Simulation summary

Crystal & Symmetry & Case & Theory & Electron affinity (EA) [eV] & lab value \\
\hline
rock salt calcium selenide & Fm-3m, #225 & (001) facet, 8.8 Å slab & DFT (PBEsol) & 2.66 & CaSe (Fm-3m): electron affinity = 2.32 eV (temperature dependence of conductivity and thermionic emission) \\
Cd4SeTe3 & R3m, #160 & (11-20) facet, 11.5 Å slab & DFT (PBE) & 4.20 & - \\
chalcopyrite cadmium silicon arsenide & - & (110) facet, 4.2 Å slab & DFT (LDA) & 4.38 & CdSiAs2 (chalcopyrite, I-42d): electron affinity = 3.85 eV \\
B2NP & P3m1, #156 & (11-20) facet, 8.7 Å slab & DFT (PBE) & 3.88 & - \\